formula; space group; system; method; static dielectric constant; measured
Al3P2As; P3m1, #156; -; DFT-PBEsol; 10.9; -
Ba2H3NO6; P-62m, #189; +1.2% biaxial strain in the (0001) plane; DFT-PBEsol; 10.6; -
ZnSiCS; P3m1, #156; -; DFT-PBEsol; 11.0; -
Cd3ZnS4; P-43m; -; DFT (r2SCAN); 9.1; -
AlGaO3; R3c, #161; +3.6% biaxial strain in the (0001) plane; DFT (LDA); 13.9; -
stishovite (SiO2); P42/mnm; -1.2% uniaxial strain along [110]; DFT (r2SCAN); 10.2; unstrained SiO2 (amorphous): static permittivity = 3.9 (298 K)
InScN2; P-4m2, #115; -; DFT-PBEsol; 12.3; -
anatase titania; I41/amd, #141; -; DFT-PBEsol; 48.6; static permittivity = 31 (anatase, average over directions)
SiGeN2O; P21, #4; +1% biaxial strain in the (100) plane; DFT-PBEsol; 6.8; -
In2GaAlO6; P-6m2; -4.5% biaxial strain in the (0001) plane; DFT-PBE; 12.4; -
α-CsCl; Pm-3m; +1.5% biaxial strain in the (001) plane, other dimensions held; DFT-PBEsol; 9.2; unstrained CsCl (Pm-3m): static permittivity = 7.2
wurtzite GaP; P63mc; -0.75% biaxial strain in the (0001) plane; DFT-PBE; 12.4; unstrained GaP (cubic, F-43m): static permittivity = 11.1